DFT results

[r²SCAN+rVV10] hexagonal-diamond Ge (P63/mmc): mean atomic volume = 22.6 Å^3/atom [expt.: Ge (Fd-3m): volume 22.63 Å³/atom (298 K, diffraction)]